1. orthorhombic BaPbMnS4 (#43): r2SCAN+rVV10 atomic volume 27.5 Å³/atom
2. trigonal NdOsCl (#164): vdW-DF-cx atomic volume 26.1 Å³/atom
3. rhombohedral Na3Au3Sb2 (#166): r2SCAN+rVV10 atomic volume 24.5 Å³/atom
4. NaCl-type YS: r2SCAN atomic volume 21.1 Å³/atom [measured: volume 20.65 Å³/atom (diffraction)]
5. triclinic AuSeO3 (#2): vdW-DF3-opt2 atomic volume 15.5 Å³/atom
6. orthorhombic MoGa2 (#63): r2SCAN+rVV10 atomic volume 15.0 Å³/atom
7. monoclinic Sr2CrSbO6 (#12): r2SCAN+U atomic volume 12.2 Å³/atom
8. Ba3Bi2O8 (R-3m): r2SCAN+rVV10 atomic volume 18.2 Å³/atom